With r2SCAN+D3(BJ), we obtain for InAlSe3 in Cmc21 (+3% biaxial strain in the (010) plane, other dimensions held) an E_strained − E_unstrained of 17.26 meV/atom and a ⟨σ∥⟩ (tension positive) of 3.423 GPa.
Calculations on Rh3IrZr2 in R-3m, no. 166 with LDA (VWN) yield a D(E) averaged from about 0.2 eV below to about 0.2 eV above EF of 1.045 states/eV per atom.
Measurements on unstrained PbO (tetragonal alpha-PbO, P4/nmm) find a band gap of 1.9 eV (optical measurement). Calculations on alpha-PbO in P4/nmm (+1% uniaxial strain along [110]) with HSE06 hybrid DFT yield a calculated band-gap energy of 1.95 eV.
With DFT-LDA, we obtain for Cu4Ni3Co in P-4m2, no. 115 (remark: without LO-TO splitting) a highest-frequency Γ mode without LO–TO splitting of 297 cm-1.
Calculations on C3H12GaN in R3m (at 8 GPa) with DD-r2SCANH yield a calculated band-gap energy of 8.13 eV.
Calculations on BiLa4S7 in P-4m2, no. 115 with SevenNet-0 (machine-learned potential) (remark: without LO-TO splitting) yield a highest-frequency Γ mode without LO–TO splitting of 273 cm-1.
With r2SCAN meta-GGA, we obtain for LuCuO2 in P63/mmc a calculated band-gap energy of 2.73 eV.
Calculations on C4Br2F6Te in C2/c, no. 15 with DFT-LDA yield a calculated band-gap energy of 2.66 eV.
With r2SCAN meta-GGA, we obtain for UB2C in R-3m a D(E) averaged from about 0.4 eV below to about 0.4 eV above EF of 0.563 states/eV per atom, a spin polarization P close to the Fermi level of 56.04 % and a highest spin magnetic moment among all atomic sites of 1.804 μB.
With WC, we obtain for BaHg2P2 in P-3m1 (on the lattice of RaHg2P2) a calculated band-gap energy of 0.00 eV.
Calculations on GaAlPt2NiTi in Amm2, no. 38 with MACE-MPA-0 (machine-learned potential) yield a configurational energy relative to the ordered Pmm2 structure containing 0% unlike pairs of 1.464 meV/atom.
Calculations on Cd2IrSr2 in C2/m, no. 12 with DFT (PBEsol) yield a cell volume per atom of 27.4 A^3/atom.
Calculations on In2Pt5Sc in I4/mmm, no. 139 with DFT (PBEsol) yield a formation enthalpy of -0.70 eV per atom.
Calculations on C7H10NO5P in P-1, no. 2 with optB88-vdW (remark: doubtful) yield a reciprocal of the direction-averaged inverse hole effective mass of 3.106 mₑ.
Calculations on La2Y3ScO9 in P3m1 with HSE06 hybrid DFT yield a calculated band-gap energy of 4.83 eV.
Calculations on InK4BrCl4 in Cm, no. 8 (+1.2% biaxial strain in the (001) plane) with HSE06 hybrid DFT yield a calculated band-gap energy of 4.07 eV.
With vdW-DF3-opt1, we obtain for BiSbP2Te6 in Cm, no. 8 (-4.5% biaxial strain in the (100) plane) a D(E) averaged from about 0.2 eV below to about 0.2 eV above EF of 0.082 states/eV per atom, an E_strained − E_unstrained of 27.50 meV/atom and a ⟨σ∥⟩ (tension positive) of -3.212 GPa.
Calculations on Sn3Pd2RhY2La in Amm2, no. 38 with r2SCAN meta-GGA yield a cell volume per atom of 22.3 A^3/atom.
Calculations on Sc3Rh2Pt in P4/mmm (-3% biaxial strain in the (001) plane, other dimensions held) with r2SCAN meta-GGA (remark: doubtful: the k-mesh, or the interpolation on it, may be too coarse) yield a D(E) averaged from about 0.2 eV below to about 0.2 eV above EF of 0.375 states/eV per atom, an E_strained − E_unstrained of 35.12 meV/atom and a ⟨σ∥⟩ (tension positive) of -11.81 GPa.
Calculations on Ti5C2N3 in Immm, no. 71 (+3% biaxial strain in the (001) plane) with r2SCAN meta-GGA yield a D(E) averaged from about 0.2 eV below to about 0.2 eV above EF of 0.353 states/eV per atom, an E_strained − E_unstrained of 32.46 meV/atom and a ⟨σ∥⟩ (tension positive) of 17.13 GPa.
With DFT (PBEsol), we obtain for VMnFeGa in F-43m (+3.6% uniaxial strain along [111]) an orbital moment of the most magnetic element of 0.026 μB, an E_strained − E_unstrained of 14.63 meV/atom and a uniaxial stress (tension positive) of 10.95 GPa.
Calculations on CoCuBr2I2 in P1, no. 1 with DFT (PBEsol) yield a D(E) averaged from about 0.4 eV below to about 0.4 eV above EF of 0.752 states/eV per atom, a G_Hill of 6.88 GPa, a Young's modulus (Voigt–Reuss–Hill average) of 16.88 GPa, a highest Gamma-point phonon wavenumber of the calculated cell of 260.9 cm-1, a highest spin magnetic moment among all atomic sites of 2.300 μB and a Hill-averaged Poisson ratio of 0.227.
When CO2 (Pa-3) at ambient pressure is measured, the volume is 14.82 Å³/atom (150 K, diffraction). Calculations on CO2-III (at 8 GPa) with HSE06+D3 yield a cell volume per atom of 10.7 A^3/atom.
Calculations on AlIn4P4Sb in Imm2, no. 44 (on the lattice of In4AlAs4Sb) with DFT (PBEsol) yield an avg. NN distance rNN of 2.608 Å and a mean bond length between the P site and its 4 nearest neighbours of 2.596 Å.
Calculations on ZrTiPd2Si4 in Pm with DFT-LDA yield a calculated band-gap energy of 0.00 eV.
Calculations on NbTaZn4O9 in P3c1, no. 158 with PET-OMat-S (machine-learned potential) yield a B0 of 147 GPa.
With r2SCAN meta-GGA, we obtain for MnHgNa2Cl6 in R3, no. 146 (spins alternating (10-10) planes) a highest spin magnetic moment among all atomic sites of 4.504 μB and a total energy relative to the ferromagnetically initialized calculation of -9.05 meV per Mn atom.
With GLLB-SC, we obtain for Cd6BeTe7 in R3, no. 146 a reciprocal of the direction-averaged inverse hole effective mass of 0.231 mₑ.
Calculations on Pd5Co3 in P4/mmm, no. 123 (+3% biaxial strain in the (001) plane) with HSE06 hybrid DFT yield a D(E) averaged from about 0.2 eV below to about 0.2 eV above EF of 0.316 states/eV per atom, a spin polarization P close to the Fermi level of -38.32 % and a highest spin magnetic moment among all atomic sites of 2.443 μB.
Calculations on C7H4Br2O in P21, no. 4 with DFT-LDA yield a calculated Eg (direct) of 2.499 eV.
With DFT (PBEsol), we obtain for NbMgSr2O6 in C2/m, no. 12 a formation enthalpy of -2.78 eV per atom.
Calculations on SnLa in Pm-3m, no. 221 with DFT (PBEsol) yield a cell volume per atom of 29.7 A^3/atom.